Computed values

When Cs4Ba3Mg10P10 (Immm, orthorhombic) is calculated with LAK, the volume is 27.2 Å³/atom. We ran r2SCANh on Li2CdGeO4 (I-42m) and found that its volume is 11.3 Å³/atom. Experimentally, Li2CdGeO4 (Pmn21) has a volume of 11.65 Å³/atom (diffraction). When Li11Pd2Pt3 (Pm-3m, cubic) is calculated with r²SCAN, the volume is 13.6 Å³/atom. When Cs3TaS4 (Pnma, orthorhombic) is calculated with HSE, the volume is 37.4 Å³/atom. Experimentally, it has a volume of 35.46 Å³/atom (153 K, diffraction).